Calculated properties

Crystal	Space group	System	Method	Result	expt.
2H-MoTe2	-	-	rVV10	calculated widest DOS gap near the Fermi level E_F 0.682 eV; calculated ε(lowest unoccupied) − ε(highest occupied) 0.682 eV	band gap 0.83 eV (2H hexagonal)
copper bismuth hafnium sulfide CuBiHfS4	Imma	neutral S interstitial, 28-atom supercell	HSE	calculated widest DOS gap near the Fermi level E_F 1.257 eV; calculated ε(lowest unoccupied) − ε(highest occupied) 1.257 eV	-
barium osmium hydride Ba2OsH6	Fm-3m	neutral Os-site vacancy, 36-atom supercell	r2SCANh	calculated widest DOS gap near the Fermi level E_F 1.917 eV; calculated ε(lowest unoccupied) − ε(highest occupied) 0.000 eV; total spin moment m_s of the cell 2 Bohr magnetons; largest on-site spin moment 0.641 Bohr magnetons	-
vysotskite (PdS)	-	Ca replacing Pd (site 3 of 3), substituted fraction x = 1/16	B3PW91	calculated widest DOS gap near the Fermi level E_F 1.272 eV; calculated ε(lowest unoccupied) − ε(highest occupied) 1.272 eV	undoped PdS (P42/m): band gap 1.6 eV
Na2Nb2Se3S	P3m1	-	GW (G₀W₀@HSE06)	calculated widest DOS gap near the Fermi level E_F 1.010 eV; calculated ε(lowest unoccupied) − ε(highest occupied) 1.010 eV	-
CdZn7SeTe7	Pm	-	HSE	calculated widest DOS gap near the Fermi level E_F 1.719 eV; calculated ε(lowest unoccupied) − ε(highest occupied) 1.719 eV	-
In3Ga3P4As2	Pmm2	-	HSE	calculated widest DOS gap near the Fermi level E_F 1.281 eV; calculated ε(lowest unoccupied) − ε(highest occupied) 1.281 eV	-
indium aluminum oxide InAlO3	R3	-	HSE	calculated widest DOS gap near the Fermi level E_F 4.340 eV; calculated ε(lowest unoccupied) − ε(highest occupied) 4.340 eV	-